Computed values

1. BaH2 in P42/mnm: PBE+D3(BJ) (remark: doubtful: it includes the strain energy of another functional's geometry) energy relative to the P63/mmc structure 176.1 meV/atom
2. Na7LiB4O10 in P1, triclinic: DFT (r2SCAN) theoretical smallest direct gap 4.276 eV
3. L10 TiGa: DFT (r2SCAN) volume 15 Å³ per atom
4. CuZn2O3 in P3m1, trigonal: MACE-MPA-0 (machine-learned potential) volume 12 Å³ per atom
5. LaYO3 in P3m1: DFT-LDA formation energy -3.9 eV per atom
6. InGaN2 in P4/mmm, tetragonal, constrained to the InScN2 lattice: PET-MAD-S 1.6 (machine-learned potential) bulk modulus 131 GPa
7. Li2CoCl4 in Cmmm, orthorhombic, +1.5% axial strain in the [010] direction: LDA (VWN)+U largest spin moment on one atom 2.623 μB [experiment: unstrained Li2CoCl4 (low temperature orthorhombic, Cmmm): ordered moment = 2.19 μB (for Co, 3.5 K, neutron powder diffraction)]
8. InGaAlN3 in Imm2, orthorhombic: DFT (PBEsol) hole mass (harmonic mean over directions) 0.358 m_e